DFT results

When Au₃Ca (space group Pmmn) is calculated with r2SCAN, the volume is 19.7 Å³ per atom. When AlZn₃Ba₃ (space group Cmcm) is calculated with r2SCAN, the wavelength (dip in reflectance) is 410 nm and the reflectance (dip in reflectance) is 44 %. We ran r2SCAN on Ti₅CaSr₂Ba₂O₁₅ (space group Pm) and found that its volume is 12.3 Å³ per atom. We ran r2SCAN on Ga₃Ta₅B (space group P6₃/mcm) and found that its electrons per atom (filled shells, B 2p) is 2.5 and its band centre from the Fermi level (filled shells, B 2p) is -3.62 eV. We ran r2SCAN+rVV10 on CeCs₂AsS₃Cl₂ (space group Pnma) and found that its nearest neighbours (As–S) is 2.24 Å, its nearest neighbours (Ce–Cl) is 2.87 Å and its nearest neighbours (Cs–S) is 3.38 Å. We ran HSE06 on Mn₃As₂O₈ (space group P2₁/c) and found that its sizes of the largest moments within atomic spheres (Mn) is 4.26 μB. We ran r2SCAN on NaErS₂O₈ (space group P2₁/m) and found that its volume is 12.5 Å³ per atom. As measured, NaErS2O8 (P21/m) has a volume of 12.70 Å³/atom (diffraction). When GaSb (space group R3̄m) is calculated with HSE06, the calculated least direct gap is 0.82 eV, the calculated band gap with spin-orbit coupling is 0.33 eV and the calculated least direct gap with spin-orbit coupling is 0.58 eV. When GaSb (F-43m) is measured, the band gap is 0.67 eV (298 K). When GaSb (sphalerite, F-43m) is measured, the band gap is 0.72 eV (at Γ). We ran r2SCAN+rVV10 on C₄H₆O₂N₂ (space group P2₁/c) and found that its shear modulus is 10.4 GPa, its Young's modulus is 27.1 GPa, its Poisson ratio is 0.30, its density is 1.72 g/cm³, its hydrostatic bulk modulus is 20.3 GPa and its universal anisotropy index is 3.5. When YNiRh (space group Imma) is calculated with r2SCAN, the resistivity times mean free path along worst axis is 13.5 ×10⁻¹⁶ Ω m². We ran r2SCAN+rVV10 on In₅YI₈ (space group C2) and found that its volume is 39.1 Å³ per atom. We ran r2SCAN on Pd₃La₂Sb (space group P6₃/mmc) and found that its formation energy is -1.00 eV per atom. When Ni₉Zr₂Sc (space group R3̄m) is calculated with r2SCAN, the nearest neighbours (Ni–Ni) is 2.37 Å, the nearest neighbours (Zr–Ni) is 2.71 Å and the nearest neighbours (Sc–Ni) is 2.77 Å. When Ba₆SbSe₂I₃ (space group C2/m) is calculated with r2SCAN+rVV10, the mean Bader basin volume (Ba) is 30.6 Å³, the mean Bader basin volume (Sb) is 56.5 Å³, the mean Bader basin volume (Se) is 43.7 Å³ and the mean Bader basin volume (I) is 52.9 Å³. When AgNi₆Y₁₂ (space group Im3̄) is calculated with r2SCAN, the field gradient Vzz (Ag) is 0.00 ×10²¹ V/m². We ran r2SCAN on Mn₄CrTa (space group F4̄3m) and found that its quadrupole coupling size (Cr) is 2.02 MHz, its highest NQR line (Cr) is 1.01 MHz, its field gradient Vzz (Mn) is -2.26 ×10²¹ V/m², its field gradient's asymmetry (Mn) is 0.70, its quadrupole coupling size (Mn) is 18.0 MHz and its highest NQR line (Mn) is 5.01 MHz. We ran r2SCAN on AuPt₃Mg₄ (space group R3̄m) and found that its states at the Fermi level per eV per atom of its element (Pt 5d) is 0.26 and its states at the Fermi level per eV per atom of its element (Au 5d) is 0.076. When Pt₂Ni₃Fe₂ (space group C2/m) is calculated with r2SCAN, the elastic constant (C44) is 122 GPa, the elastic constant (C55) is 71.2 GPa, the elastic constant (C66) is 89.6 GPa, the elastic constant (C15) is -17.2 GPa, the elastic constant (C25) is -11.7 GPa and the elastic constant (C35) is 19.0 GPa. We ran r2SCAN+rVV10 on UHTe2 (space group R3m) and found that its hole mass (in the ab plane) is 6.3 m_e and its hole mass (along c) is 33 m_e. We ran r2SCAN on Sc4As3Te (space group Cmmm) and found that its states at the Fermi level per eV per atom of its element (Sc 3d) is 0.45, its states at the Fermi level per eV per atom of its element (As 4s) is 0.002, its states at the Fermi level per eV per atom of its element (As 4p) is 0.053, its states at the Fermi level per eV per atom of its element (Te 5s) is 0.002 and its states at the Fermi level per eV per atom of its element (Te 5p) is 0.058. We ran r2SCAN+rVV10 on SrAsS₃ (space group P1) and found that its electron density of states mass is 1.9 m_e, its effective density of conduction states at 300 K is 6.3e+19 per cm³, its distance to the next conduction band is 0.38 eV, its hole mass is 3.3 m_e, its hole density of states mass is 7.6 m_e and its effective density of valence states at 300 K is 5.2e+20 per cm³. We ran GW (G₀W₀@r2SCAN) on beta-TaBiO₄ and found that its calculated least direct gap is 4.50 eV, its quasiparticle weight at valence top is 0.77, its quasiparticle weight at conduction bottom is 0.81, its calculated band gap with spin-orbit coupling is 4.16 eV and its calculated least direct gap with spin-orbit coupling is 4.16 eV. As measured, it has a band gap of 3.06 eV (powder, UV-vis diffuse reflectance). We ran r2SCAN on Pb₂Cd₂CaSr (space group P3m1) and found that its colour CIELAB (L*) is 85, its colour CIELAB (a*) is -1, its colour CIELAB (b*) is 1 and its colour CIELAB (C*) is 2. We ran r2SCAN+rVV10 on WK₆P₄ (space group P6₃mc) and found that its cohesive energy with spin-orbit coupling is 3.07 eV/atom.